monoclinic aluminum niobate, -0.75% uniaxial deformation along [010] / HSE06 hybrid DFT / lattice parameter a: 12.14 Å / unit cell dimension b: 3.733 Å / c: 6.466 Å / ρ: 4.376 g/cm3 / ⟨dNN⟩: 1.853 Å / shortest center-to-vertex distance in the Nb coordination polyhedron: 1.780 Å [observed: AlNbO4 (C2/m): a = 12.156, b = 3.735, c = 6.489 Å (X-ray powder diffraction, on the paper's own axes)]
hexagonal W3GaC2 [P6_3/mmc], pressurized to 12 GPa / r2SCAN meta-GGA / lattice parameter a: 3.025 Å / c: 18.00 Å / ρ: 15.02 g/cm3 / ⟨dNN⟩: 2.206 Å / shortest center-to-vertex distance in the C coordination polyhedron: 2.091 Å / longest C–neighbour distance in the first coordination sphere: 2.166 Å